formula  symmetry  method  V/N [Å³/atom]  experiment
KBr3  P-1  DFT-PBEsol  37.1  -
IrRh2Al4  Cmmm  DFT (LDA)  14.4  -
IrAsTe  P2_13  r2SCAN+rVV10  19.7  -
Y2Te3  Fddd  DFT-HSE06  35.2  -
Li2TiN2  P-3m1  DFT-r2SCAN  8.7  -
La2CoNiO6  R-3  MACE-MPA-0 (machine-learned potential)  11.9  -
SrCd2PbTe4  P2/m  DFT-r2SCAN  32.2  -
BaLaPd2P2  C2/m  DFT-r2SCAN  22.7  -
W3Se4STe  Cm  rev-vdW-DF2  21.1  -
UPt3  P6_3/mmc  DFT (LDA)  16.9  volume = 17.62 Å³/atom (diffraction)
CaAg2Ge2  Fmmm  DFT-r2SCAN  20.4  CaAg2Ge2 (I4/mmm): volume = 20.49 Å³/atom (diffraction)
MoSTe  Pmmn  HSE06+D3  21.5  -